First-principles data

According to AM05, the lanthanum zinc germanide La$_2$ZnGe in Fm$\bar{3}$m has a density of states within about 0.2 eV of the Fermi level of 0.664 states/eV per atom and a mean Fermi velocity of 3.811 10⁵ m/s. At the HSE06 level, Hg$_4$S$_2$SeTe in I$\bar{4}$2m shows a volume of 29.2 Å³ per atom. At the vdW-DF-C09 level, Hf$_3$CN$_2$ in I4/mmm shows a density of states within about 0.2 eV of the Fermi level of 0.236 states/eV per atom. At the r²SCAN+rVV10 level, GePb3C3Sn in Pmm2 shows a volume of 20.7 Å³ per atom. At the N12 level, La$_2$AsSe in P4/mmm shows a bulk modulus of 70 GPa. At the r2SCAN level, lanthanum scandium oxide in Imma shows a formation energy of -3.83 eV per atom. At the HSE06 level, the Mn-Os-Al compound MnOsAl in P4/nmm (under uniaxial strain of +2% in the [100] direction, other dimensions fixed) shows a computed band gap of 0.00 eV. At the r2SCAN level, the Ta-Nb-In compound TaNb$_6$In in Pm$\bar{3}$ shows a volume of 18.5 Å³ per atom. At the PBEsol level, Rb2HfBr4I2 in C2/m (+1.2% uniaxial strain along [010]) shows a lowest optical phonon at the zone centre (negative if imaginary) of 18.27 cm⁻¹, a mean electronic relative permittivity of 3.728 and a long-wavelength refractive index (mean over directions) of 1.931. According to MACE-MPA-0 (machine-learned potential), lanthanum orthovanadate in I4$_1$/a (1.5 GPa) has a volume of 13.7 Å³ per atom. In experiments on LaVO4 (P21/c) at ambient pressure, the volume is 13.90 Å³/atom (293 K, diffraction). At the HSE06+BSE level, the barium zinc oxide Ba$_2$ZnO$_3$ in Immm shows a binding energy of the lowest direct exciton of 0.547 eV and a refractive index at 589 nm with excitons of 2.222. According to MACE-MPA-0 (machine-learned potential), the yttrium platinum arsenide YPtAs in P6$_3$mc (remark: without LO-TO splitting) has a highest zone-center phonon of 207 cm⁻¹.